{"compound": "SrCu2SiS4", "space_group": "P-42c", "system": "at 3 GPa", "measured": "SrCu2SiS4 (P31) at ambient pressure: smallest direct gap 3.4 eV (powder, diffuse reflectance)", "method": "r²SCAN", "calculated direct gap Eg,dir [eV]": 1.137}
{"compound": "GaRhNbLi", "space_group": "F-43m", "method": "r²SCAN0", "calculated VBM–CBM gap [eV]": 1.80}
{"compound": "wurtzite-stannite Cu2MgSiSe4", "system": "under uniaxial strain of -0.5% in the [010] direction", "method": "CHGNet 0.3.0 (machine-learned potential)", "ΔE vs. the undeformed cell [meV atom⁻¹]": 0.070, "stress along the uniaxial loading direction (positive for tension) [GPa]": -0.157}
{"compound": "Ni5Ir", "space_group": "P-62m", "method": "HSE", "net magnetization [μB per atom]": 0.82}
{"compound": "Al3Co4Si", "space_group": "R3", "method": "MS-B86bl", "electronic DOS in a window of about ±0.2 eV centered on the Fermi energy [states/eV per atom]": 0.746}
{"compound": "InPd6Sb", "space_group": "P4/mmm", "method": "PET-OMAD-S (machine-learned potential)", "ΔHf [eV atom⁻¹]": -0.47}
{"compound": "FePd4Zn", "space_group": "P4/mmm", "method": "GGA-PBEsol", "remark": "not the ground state", "length of lattice vector a [angstrom]": 2.797, "lattice parameter c [angstrom]": 10.63, "ρ [g/cm³]": 10.92, "mean nearest-neighbor separation [angstrom]": 2.587, "minimum first-shell distance around Fe [angstrom]": 2.578, "longest Fe–neighbour distance in the first coordination sphere [angstrom]": 2.797}
{"compound": "Bi2CaSr2", "space_group": "Cmc21", "system": "(001) biaxial strain, ε = +2%", "method": "r²SCAN", "remark": "doubtful: it relaxed to a cell whose proportions differ from the given one's by over 8%", "atomic volume [A^3/atom]": 39.4}